Simulation summary

r2SCAN meta-GGA predicts that BaSr$_3$Ge$_2$Se$_8$ [Pm] has a mass per unit volume of 4.734 g/cm3, a mean nearest-neighbour distance of 2.585 Å, a length of lattice vector a of 7.081 Å, a length of lattice vector b of 7.067 Å, a c-axis lattice parameter of 8.684 Å and a lattice parameter β (conventional cell) of 108.2 degrees.

DFT (PBEsol) gives SrP$_2$O$_6$ (strontium metaphosphate) [C2/m] a reciprocal of the direction-averaged inverse hole effective mass of 2.606 m_0.

DFT (PBEsol) gives Zn$_2$RhCu [P4mm] (remark: without LO-TO splitting) a highest-frequency Γ mode without LO–TO splitting of 226 cm⁻¹.

HSE06 hybrid DFT predicts that GaAlO$_2$ [R$\bar{3}$m] (uniaxially strained by -1.2% along [1$\bar{1}$00]) (remark: doubtful) has a computed band gap E$_g$ of 0.87 eV.

HSE06 hybrid DFT predicts that SrCaAu$_2$ [Fm$\bar{3}$m] has a mean atomic volume of 26.5 Å^3/atom.

r2SCAN meta-GGA predicts that LuOF [P21/c] has a formation energy per atom of -4.16 eV per atom.

r2SCAN meta-GGA gives AgCu$_4$Al$_3$ [P3m1] a mean atomic volume of 13.8 Å^3/atom.

DFT (PBEsol) gives ZrTa$_2$NbSi$_2$ [Cm] (remark: without LO-TO splitting) a highest-frequency Γ mode without LO–TO splitting of 420 cm⁻¹.

DFT (PBEsol) predicts that MgZn$_4$Se$_5$ [I$\bar{4}$] has a computed band gap E$_g$ of 1.48 eV.

DFT (PBEsol) predicts that Be$_4$CdTe$_5$ [I$\bar{4}$m2] (uniaxially strained by -0.8% along [001]) has an energy difference ΔE with respect to the unstrained lattice of 0.312 meV per atom and a tension-positive uniaxial stress of -0.512 GPa.

r2SCAN+D3(BJ) gives KAlSi [P$\bar{6}$m2] a computed minimum direct energy gap of 0.856 eV.

PET-OMAD-S (machine-learned potential) gives monoclinic HfO2 [P21/c] (+2% uniaxial strain along [001]) a mean atomic volume of 11.4 Å^3/atom. Experimentally, unstrained HfO2 (P21/c) has a volume of 11.53 Å³/atom (diffraction).

DFT (PBEsol) predicts that RbLiMoO$_4$ (lithium rubidium molybdate) [I$\bar{4}$] has an average electron effective mass of 2.13 m_0.

HSE06 hybrid DFT gives BaSc$_2$Mg [Fm$\bar{3}$m] a formation energy per atom of 0.39 eV per atom.

DFT (PBEsol) predicts that BeLi2SiTe4 [I-4] has a Debye temperature from elastic constants of 198.5 K.

DFT (PBEsol) predicts that AgCu$_2$I$_4$ [P$\bar{4}$2m] (biaxially strained by +2.4% in the (001) plane) has an energy difference ΔE with respect to the unstrained lattice of 2.946 meV per atom and an average of the two in-plane principal stresses (tension taken as positive) of 0.649 GPa.